Simulation summary

[GGA-PBEsol] rhombohedral Pb5SSe2Te2 (space group R-3m), R-3m atomic arrangement with 43% mixed pairs (remark: doubtful): hole mass (harmonic mean over directions) = 0.110 m_e
[PET-OMAD-S (machine-learned potential)] L12 Co3Ta (space group Pm-3m): volume = 11.5 Å³/atom; vs experiment: volume = 12.36 Å³/atom (diffraction)
[r²SCAN] rhombohedral ZnHgMg3Se5 (space group R3m): energy of formation = -1.08 eV/atom
[BEEF-vdW] trigonal Re2NbS2Se4 (space group P3m1): volume = 22.0 Å³/atom
[HSE06@PBE] tetragonal Hf2GeSiO8 (space group I-4), (001) biaxial strain, ε∥ = +1.5%, ε⊥ = 0: calculated band gap = 6.35 eV
[HSE] ScSi2 (space group I4/mmm) (remark: doubtful: it includes the strain energy of another functional's geometry): energy relative to the Cmcm structure = 278.5 meV/atom
[r²SCAN] KMnCl3 (space group Pm-3m): volume = 25.0 Å³/atom
[SevenNet-0 (machine-learned potential)] rhombohedral silver orthotellurate (Ag6TeO6) (space group R-3) (remark: doubtful: it relaxed to a cell whose proportions differ from the given one's by over 8%): elastic constant C44 = 16.97 GPa, Poisson's ratio (Hill average) = 0.387, longitudinal speed of sound in a polycrystal = 2.857 km/s, transverse speed of sound in a polycrystal = 1.225 km/s, elastic Debye temperature = 165.4 K
[PET-MAD-S 1.6 (machine-learned potential)] trigonal AlNa2F6 (space group P-3m1), at 15 GPa: elastic constant C11 = 169.0 GPa, elastic constant C12 = 92.88 GPa, elastic constant C13 = 91.28 GPa, elastic constant C33 = 150.9 GPa, elastic constant C44 = -4.52 GPa
[MACE-MPA-0+D3(BJ) (machine-learned potential)] SbGaO3 (space group P4mm): energy of formation = -1.70 eV/atom
[HSE06@PBE] hexagonal Cs3Cl2Br (space group P-6m2), uniaxially strained by +1.6% along [0001], zero transverse strain: calculated band gap = 5.61 eV
[r²SCAN+SOC] Ti10Zn8InGa (space group I4/mmm): energy of formation = -0.25 eV/atom